First-principles data

| Compound | Space group | System | Functional | Remark | Result | observed |
|---|---|---|---|---|---|---|
| GaIn2P2As | No. 119 | +3% biaxial strain in the (001) plane | PET-MAD-S 1.6+D3(BJ) (machine-learned potential) | - | mean lattice thermal conductivity at 300 K 20.63 W/(m K); lattice thermal conductivity across the c axis at 300 K 23.26 W/(m K); mean lattice thermal conductivity at 300 K with a single isotope of each element 20.75 W/(m K) | - |
| TiO2 | No. 33 | +2% uniaxial strain along [010] | PET-OMAD-S (machine-learned potential) | - | volume 24.1 Å³/atom | unstrained TiO2 (P42/mnm): volume 10.40 Å³/atom (diffraction) |
| Ge2STeSe2 | Cm | - | rev-vdW-DF2 | - | volume 30.6 Å³/atom | - |
| IrKS2 | No. 166 | - | PBEsol | without LO-TO splitting | top optical phonon 343 cm-1 | - |
| InGaAlAs3 | Cm | - | PBEsol | - | hole mass (harmonic mean over directions) 0.095 m_e; shear modulus (Hill average) 35.55 GPa; Young's modulus (Hill average) 90.28 GPa; Poisson's ratio (Hill average) 0.270; Vickers hardness (empirical estimate) 5.368 GPa | - |
| Pb3SnSTe3 | R3m | +2% uniaxial strain along [0001] | PBEsol | - | volume 30.9 Å³/atom | - |
| CdAuCsTe2 | No. 67 | - | optB88-vdW | - | theoretical band gap 1.62 eV | - |
| orthorhombic PdSi | - | -3.6% uniaxial strain along [001] | r²SCAN | - | volume 14.7 Å³/atom | unstrained PdSi (Pnma): volume 14.51 Å³/atom (diffraction) |
| Na5Sn2 | R-3m | - | r²SCAN | - | resistivity from phonons at 300 K (in the basal plane) 27.82 μΩ cm; resistivity from phonons at 300 K (along c) 48.23 μΩ cm; electron-phonon coupling constant λ 0.232; electrons' mean free path at 300 K 11.79 nm | - |
| Bi2CaO6 | No. 162 | -0.5% biaxial strain in the (0001) plane | MACE-MPA-0 (machine-learned potential) | - | energy relative to the unstrained cell 0.554 meV/atom; mean in-plane stress, positive in tension -1.157 GPa | - |
| MgLaRh4 | F-43m | - | PBEsol | - | Drude plasma energy (mean over directions) 3.953 eV; resistivity times mean free path, ρλ (mean over directions) 12.12 10⁻¹⁶ Ω m²; Poisson's ratio (Hill average) 0.368; longitudinal speed of sound in a polycrystal 4.873 km/s; transverse speed of sound in a polycrystal 2.225 km/s; elastic Debye temperature 289.3 K | - |
| AgScF4 | No. 123 | - | WC | - | volume 12.5 Å³/atom | - |
| AuCs | No. 187 | - | HSE06 | - | lattice constant a 5.068 Å; lattice constant c 4.565 Å; density 5.394 g/cm³; mean distance to the nearest neighbour 3.711 Å | AuCs (CsCl type, Pm-3m): density 7.065 g/cm³ |
| LaCaPTe | No. 160 | on the lattice of CaLaAsTe | PBEsol | - | lowest optical phonon at the zone centre (negative if imaginary) 90.35 cm⁻¹; mean electronic relative permittivity 9.772; long-wavelength refractive index (mean over directions) 3.126 | - |
| Zn3Ru2La | No. 191 | - | SOGGA | - | energy of formation -0.13 eV/atom | - |
| Rh3Ru | No. 47 | - | HSE06 | - | density of states within about 0.2 eV of the Fermi level 0.873 states/eV per atom; mean Fermi velocity 5.505 10⁵ m/s | - |
| HgSnS2 | No. 5 | - | r²SCAN | doubtful: it relaxed to a cell whose proportions differ from the given one's by over 8% | mean electron mass 0.24 m_e | - |
| ZnCsSbBr4Cl2 | No. 5 | - | PBEsol | - | volume 35.8 Å³/atom | - |
| Cs3FBr2 | No. 164 | - | HSE06 | - | volume 41.1 Å³/atom | - |
| ZnTe | No. 186 | - | r²SCAN | - | lowest optical phonon at the zone centre (negative if imaginary) 17.59 cm⁻¹; mean electronic relative permittivity 7.810; long-wavelength refractive index (mean over directions) 2.795 | ZnTe (cubic, point group -43m, F-43m): refractive index 3.01 (single crystal, at 616 nm); ZnTe (zincblende, F-43m): electronic permittivity 7.3 |
| ordered InP0.25Sb0.75 | No. 115 | - | PET-OMat-S+D3(BJ) (machine-learned potential) | - | shear modulus (Hill average) 20.07 GPa; Young's modulus (Hill average) 52.36 GPa; elastic constant C11 77.52 GPa; elastic constant C12 22.02 GPa; elastic constant C13 35.36 GPa; elastic constant C33 61.07 GPa | - |
| Ta2YScO8 | No. 3 | - | PBEsol | without LO-TO splitting | top optical phonon 809 cm-1 | - |
| ZrHf2S2TeSe3 | No. 8 | - | rVV10 | - | volume 26.2 Å³/atom | - |
| Si2SeO3 | No. 5 | - | PBEsol | - | bulk modulus 28 GPa | - |